GeSi3 in P2/m; HISS; calculated energy gap: 0.98 eV
CsK2I3 in P-3m1; HSE; calculated energy gap: 4.95 eV
tetragonal Ni$_{6}$SbSi in P4/mmm; HISS; bulk modulus B$_{0}$: 221 GPa
trigonal Co$_{3}$Ni$_{2}$Pt in P3m1; LAK (remark: doubtful: it includes the strain energy of another functional's geometry); heat of formation: 0.03 eV/atom
GdPd2In in Fm-3m, +1% biaxial strain in the (001) plane; WC; net magnetization: 1.79 Bohr magnetons per atom
rhombohedral N$_{2}$SiZn in R3m; PBEsol on HSE06 bands + spin-orbit coupling; basal-plane hole mobility at 300 K: 72.35 cm² V⁻¹ s⁻¹; hole mobility parallel to c at T = 300 K: 11.96 cm² V⁻¹ s⁻¹; mean in-plane hole mobility at 300 K (plane of strain): 42.16 cm² V⁻¹ s⁻¹; μ$_{h}$ (300 K, perpendicular to the strained plane): 72.35 cm² V⁻¹ s⁻¹
rhombohedral BaO$_{6}$Se$_{2}$Sr in R-3, +1.5% [1-100] uniaxial strain; GGA-PBEsol (remark: without LO-TO splitting); maximum zone-center phonon frequency (no LO-TO splitting): 766 cm-1
tetragonal Cd$_{5}$S$_{4}$Te in I-4m2; GGA-PBEsol; volume per atom: 26.4 A^3/atom
hexagonal GaTe in P63/mmc; rVV10; volume per atom: 31.4 A^3/atom; vs experimental value: GaTe (C2/m): volume = 29.94 Å³/atom (diffraction)
K2Li4LaAcAs4 in C2/m, +1% biaxial strain in the (001) plane, other dimensions held; r²SCAN; static dielectric constant ε$_{0}$: 18.7
rhombohedral AlCo$_{2}$La in R-3m, using the LaPd$_{2}$Al cell parameters; HSE12s; DOS near E$_{F}$ (about ±0.2 eV): 0.554 states/eV per atom; spin polarization P close to the Fermi level: -16.73 %; maximum local spin moment: 2.075 μ_B
orthorhombic Mg$_{2}$Pt$_{3}$Zn$_{3}$ in Amm2; PET-MAD-S 1.6 (machine-learned potential); bulk modulus B$_{0}$: 125 GPa
coesite (O$_{2}$Si), biaxially strained by +0.5% in the (010) plane; B3LYP; calculated minimum direct band gap: 8.181 eV; vs experimental value: unstrained O2Si (P42/mnm): optical gap = 8.75 eV (single crystal, 290 K, optical absorption threshold)
tetragonal Bi$_{2}$ClIO$_{2}$ in P4mm; WC (remark: doubtful); direction-averaged hole mass m$_{h}$ (harmonic mean): 0.661 mₑ
rhombohedral Cd$_{2}$Ga$_{2}$O$_{5}$ in R3m; DD-r²SCANH; calculated minimum direct band gap: 1.913 eV
orthorhombic GaInSc$_{4}$ in Amm2; LAK; DOS near E$_{F}$ (about ±0.4 eV): 1.065 states/eV per atom
rhombohedral Bi$_{2}$HfO$_{6}$Sr in R3; r²SCAN; heat of formation: -2.37 eV/atom
orthorhombic Pb$_{3}$S$_{2}$Se$_{2}$Sn in Cmmm, 2 GPa; PET-MAD-S 1.6 (machine-learned potential) (remark: without LO-TO splitting); maximum zone-center phonon frequency (no LO-TO splitting): 226 cm-1
tetragonal AsBaPt$_{2}$ in I-42d, -2% [110] uniaxial strain; r²SCAN; min. optical phonon freq. at Γ (imag. as negative): 16.17 cm-1
tetragonal Al$_{2}$Se$_{5}$ in I4/m, biaxially strained by +1% in the (001) plane; r²SCAN+D3(BJ)-ATM; strain energy: 0.718 meV/atom; mean in-plane stress σ$_{∥}$ (positive = tensile): 0.454 GPa
tetragonal InRhZr$_{4}$ in P4/mmm; HSE; heat of formation: -0.49 eV/atom
MgZnPb2As4 in I-4, +1.2% uniaxial strain along [100]; HSE; strain energy: 0.721 meV/atom; applied uniaxial stress (σ > 0 for tension): 0.633 GPa
CaO2 in C2/c; HSE; heat of formation: -1.98 eV/atom; vs experimental value: CaO2 (C11, I4/mmm): formation enthalpy = -652.7 kJ/mol (298.15 K)
monoclinic Al$_{2}$As$_{3}$Ga$_{2}$Sb in C2; HISS; calculated minimum direct band gap: 1.875 eV; direction-averaged hole mass m$_{h}$ (harmonic mean): 0.201 mₑ; isotropic shear modulus μ (Hill approximation): 46.30 GPa; Hill Young's modulus E$_{H}$: 115.0 GPa; Poisson's ratio (Hill): 0.241; empirically predicted hardness H$_{V}$: 6.991 GPa
Rb2LiBi in Cmcm, +1% biaxial strain in the (001) plane; DSH; calculated energy gap: 1.17 eV
tetragonal AlNi$_{6}$Zr in P4/mmm, biaxially strained by -1.5% in the (110) plane; GGA-PBEsol; DOS near E$_{F}$ (about ±0.2 eV): 0.719 states/eV per atom; strain energy: 5.758 meV/atom; mean in-plane stress σ$_{∥}$ (positive = tensile): -5.380 GPa
trigonal AlAs$_{2}$Ga$_{5}$N$_{4}$ in P3m1; PET-OMat-S (machine-learned potential); min. optical phonon freq. at Γ (imag. as negative): 43.46 cm-1
cubic Li$_{2}$YZr in Fm-3m; r²SCAN; calculated energy gap: 0.00 eV
trigonal Al$_{2}$BaMgZn$_{2}$ in P-3m1; PBEsol+D3(BJ); volume per atom: 21.3 A^3/atom
FeAsSe in P21/c; r²SCAN; volume per atom: 15.7 A^3/atom
monoclinic La$_{2}$O$_{6}$PbTi in P2$_{1}$/c; r²SCAN+rVV10 (remark: doubtful: it includes the strain energy of another functional's geometry); heat of formation: -3.13 eV/atom
monoclinic AgBiIn$_{2}$NiSb in C2; GGA-PBEsol; min. optical phonon freq. at Γ (imag. as negative): 26.15 cm-1